Calculated properties

compound, symmetry, system, theory, remark, result, experiment
Sr2ZrSnO6, P4/m, -, rigid-ion Morse (force field), -, bulk modulus B_0 156 GPa, -
GeSi₅, "C2/m, no. 12", +3.6% (100) biaxial strain, PET-OMat-S (machine-learned potential), -, mean atomic volume 21.9 Å^3/atom, -
Ga₂In₂P₃As, "Pm, no. 6", with the lattice vectors of In₂Al₂P₃As, DFT (PBEsol), doubtful: the gap is so narrow that the bands may be inverted, average electron effective mass 0.05 m0, -
zinc-blende gallium mononitride, -, +3% (110) biaxial strain, rev-vdW-DF2, -, mean atomic volume 12.3 Å^3/atom, unstrained GaN (P63mc): volume = 11.52 Å³/atom (diffraction)
Ge₃Si, "R3m, no. 160", -0.75% (0001) biaxial strain, PET-OMat-S (machine-learned potential), -, elastic strain energy 1.273 meV/atom; average in-plane stress (σ_xx + σ_yy)/2 (tensile > 0) -1.218 GPa, -
VSSe, -, "sheet, biaxially strained in plane by +1%", DFT-LDA, doubtful, vacuum work function 5.52 eV, -
Zn₂SeTe, "P3m1, no. 156", -1.5% (112̄0) biaxial strain, DFT (PBE), -, calculated E_g^dir 0.559 eV, "unstrained ZnSe0.5Te0.5 (alloy, F-43m): band gap = 2.3 eV"
GeSi₂O₆, "C2, no. 5", -, DFT (PBE), -, average Ge-site bond length (4 nearest neighbors) 1.753 Å, -
AlBe, "P6̄m2, no. 187", under an applied pressure of 12 GPa, DFT (PBEsol), -, N(E) within ~0.2 eV of E_F 0.380 states/eV per atom; mean carrier speed at the Fermi energy 11.46 10⁵ m/s, -
diyttrium triselenide (Y₂Se₃), -, "sheet, with the lattice vectors of Bi₂Se₃", DFT (PBE), -, CBM depth below vacuum 4.52 eV, -
PtTiSi, "Pnma, no. 62", "biaxially strained by -4.5% in the (001) plane, cell otherwise fixed", DFT (PBEsol), -, mean nearest-neighbour distance 2.395 Å; shortest Pt nearest-neighbour distance 2.335 Å; largest Pt–ligand distance in the first coordination shell 2.962 Å, -
PbCr₃P, "P4̄2₁m, no. 113", with the lattice vectors of Cr₃SnP, DFT (PBEsol), doubtful, mean nearest-neighbour distance 2.336 Å; average Pb-site bond length (14 nearest neighbors) 2.924 Å, -
carbon (C), "Cmcm, no. 63", -, r2SCAN meta-GGA, -, calculated E_g^dir 3.769 eV, "C (diamond, Fd-3m): smallest direct gap = 7.4 eV (298 K)"
SnCs₄S₄, "P4̄3m, no. 215", -, DFT (PBEsol), doubtful, hole effective mass (harmonic mean over directions) 2.470 m0, -
tetragonal WSi2, I4/mmm, -, DFT (PBEsol), -, formation energy -0.45 eV/atom, "formation enthalpy = -93.5 kJ/mol, or -0.323 eV/atom (298 K)"
BiKO₂, "R3̄m, no. 166", -, DFT (PBEsol), -, average electron effective mass 0.34 m0, -
Ti₃HfSi₄, "Pmmm, no. 47", +4.5% (010) biaxial strain, DFT (PBE), -, largest Ti–ligand distance in the first coordination shell 2.885 Å; lattice strain Δd/d_0 of the (010) planes -7.143 %, -
ZrHfSr₂O₆, "P4/mmm, no. 123", -, revPBE, doubtful: it includes the strain energy of another functional's geometry, formation energy -3.27 eV/atom, -
tetragonal BaTiO3, P4mm, -1.2% uniaxial strain along [110], GW (G₀W₀@PBE), -, calculated VBM–CBM gap 3.34 eV, BaTiO3 (P4mm): band gap = 3.3 eV (n-type)
Nb3GeO8, P4/mmm, -, r2SCAN meta-GGA, -, formation energy -2.31 eV/atom, -
Ag6GaSb, Pmm2, -1.5% uniaxial strain along [100], SevenNet-l3i5 (machine-learned potential), -, elastic strain energy 0.437 meV/atom; stress along the uniaxial loading direction (positive for tension) -0.509 GPa, -
ZnCd₂MgS₄, "R3m, no. 160", -, SevenNet-0 (machine-learned potential), -, G_Hill 19.40 GPa; Hill-averaged Young's modulus 52.17 GPa; elastic stiffness coefficient c11 86.31 GPa; elastic stiffness coefficient c12 41.40 GPa; elastic stiffness coefficient c13 37.75 GPa; elastic stiffness coefficient c33 98.26 GPa, -
Pb₂Co₂RuMn, "P3̄m1, no. 164", -, DFT (PBE), -, total magnetic moment per atom 0.93 Bohr magnetons per atom, -
Pb2Bi, P6/mmm, -, DFT (PBEsol), -, lowest zone-centre optic mode frequency (negative when imaginary) -30.43 1/cm, -